Simulation summary

CaPd3In2 (P6mm)
functional: DFT-r2SCAN
atomic volume: 20.6 Å³/atom

NaCl-type SYb
functional: PBEsol, at 300 K with vibrations
V(300 K) from PBEsol including phonons: 20.69 Å³/atom
experiment: volume = 22.87 Å³/atom (diffraction)

FNTh (P4/nmm)
functional: DFT-r2SCAN
atomic volume: 16.1 Å³/atom

O6SnTe2 (P21)
functional: DFT-r2SCAN
density ρ: 5.51 g/cm3
energy above the convex hull of competing phases: 28 meV atom⁻¹
atomization energy per atom: 4.07 eV/atom